* Ruddlesden-Popper Sr2TiO4 (space group I4/mmm): DFT-HSE06 computed band gap 3.5 eV [experimental value: optical gap 3.46 eV (from a Tauc plot for an indirect gap, at an unstated temperature, by diffuse reflectance, on a powder)]
* Mg<sub>2</sub>Zn<sub>2</sub>SSe<sub>3</sub> (space group R3m), constrained to the Cd<sub>2</sub>Zn<sub>2</sub>SSe<sub>3</sub> lattice: HISS+SOC computed band gap 2.9 eV
* NaCdCl<sub>3</sub> (space group Pm-3m): HSE06@PBE computed band gap 3.1 eV
* CaAl<sub>2</sub>S<sub>4</sub> (space group I422): DFT-HSE06 computed band gap 4.7 eV [experimental value: CaAl2S4 (Fddd): band gap 4.83 eV (single crystal, 13 K, optical absorption)]
* LiZrRuAs (space group F-43m): MN12-SX computed band gap 1.4 eV
* Ca<sub>2</sub>PtO<sub>4</sub> (space group Pbam): DFT-HSE06 computed band gap 2.9 eV
* YCuOTe (space group P4/nmm), at 5 GPa: GLLB-SC computed band gap 2.7 eV
* LaZrNO<sub>2</sub> (space group I2<sub>1</sub>2<sub>1</sub>2<sub>1</sub>): DFT-r2SCAN computed band gap 2.7 eV [experimental value: LaZrNO2 (Pnma): band gap 2.8 eV]
* BaSnF4 (space group P4/mmm): DFT (LDA) computed band gap 2.7 eV
* H<sub>6</sub>S<sub>2</sub>IBr (space group R3m): HSE06+D3 computed band gap 5.3 eV
* HfTiS<sub>4</sub> (space group P-3m1), (0001) plane strained biaxially by +3.6%, remaining dimensions unchanged: HSE06+D3(BJ) computed band gap 1.2 eV
* Cu<sub>2</sub>GeCl<sub>6</sub> (space group R-3): HSE06+D3 computed band gap 2.1 eV
* ZnTl<sub>2</sub>SnAs<sub>4</sub> (space group I-42m): r²SCAN50 (remark: doubtful: the run may have ended in a false, metastable or unconverged electronic or spin state) computed band gap 0.5 eV
* NaMoTl<sub>2</sub>F<sub>6</sub> (space group Fm-3m), (111) plane strained biaxially by -1%: DFT-HSE06 computed band gap 2.7 eV
* Zr2N (space group I41/amd), +3% biaxial strain in the (001) plane: r²SCAN+SOC computed band gap 0.0 eV
* TaTiNb<sub>4</sub>Si<sub>4</sub> (space group P4/m): HSE03 computed band gap 0.0 eV
* Ag<sub>2</sub>CdGeTe<sub>2</sub>Se<sub>2</sub> (space group C2): DFT-PBEsol (remark: doubtful: the gap is so narrow that the bands may be crossed or inverted) computed band gap 0.1 eV
* ScAlF6 (space group Fm-3m), on the lattice of YAlF6: DD-RSH-CAM computed band gap 14.1 eV
* BaCaAu<sub>2</sub>Bi<sub>2</sub> (space group P-3m1): DFT-r2SCAN computed band gap 0.0 eV
* SrPd (space group R-3m), constrained to the SrCu lattice: vdW-DF-C09 computed band gap 0.0 eV
* Al<sub>4</sub>BNP<sub>4</sub> (space group R3m): DFT-HSE06 computed band gap 1.2 eV
* MoCo<sub>2</sub> (space group Fd-3m): MS0 computed band gap 0.0 eV
* Ga3BP4 (space group R3m), +2% uniaxial strain along [0001], other dimensions held: DFT (LDA) computed band gap 0.9 eV
* SrSnO<sub>3</sub> (space group Cmcm), +1.6% [100] uniaxial strain: DFT-HSE06 computed band gap 3.9 eV [experimental value: unstrained SrSnO3 (Pnma): band gap 4.16 eV]
* TaNbVN<sub>3</sub> (space group Amm2): PBEsol+DMFT computed band gap 0.0 eV
* In<sub>2</sub>Hf<sub>2</sub>O<sub>7</sub> (space group C2/m): DFT (LDA) computed band gap 2.6 eV
* epsilon1-Cu<sub>3</sub>Ge, (001) plane strained biaxially by +1.5%: DFT-HSE06 computed band gap 0.0 eV
* calcite LuBO<sub>3</sub>: DFT-HSE06 computed band gap 7.0 eV
* GeSi<sub>7</sub> (space group P3m1), constrained to the SnSi<sub>7</sub> lattice: SCAN+rVV10 computed band gap 0.7 eV
* Sc<sub>3</sub>HfZr<sub>2</sub>P<sub>6</sub> (space group C2/m): DFT-HSE06 computed band gap 0.0 eV
* MgCdGe<sub>2</sub>P<sub>3</sub>As (space group P1), +3% [010] uniaxial strain: DFT-HSE06 computed band gap 1.8 eV
* Na<sub>2</sub>CdZnF<sub>6</sub> (space group Fm-3m): DFT-HSE06 computed band gap 4.9 eV